Computed values

thortveitite-type indium germanate, -1.6% [100] uniaxial strain by PET-OMat-S (machine-learned potential) -> V/N 13.4 Å³/atom [expt.: unstrained In2Ge2O7 (C2/m): volume 12.54 Å³/atom (diffraction)]